Simulation summary

With r2SCAN+D3, we obtain for Ba3P3O10Cl in Pca21 an atomic volume of 16.4 Å3/atom. Experiment gives it a volume of 16.64 Å³/atom (293 K, diffraction).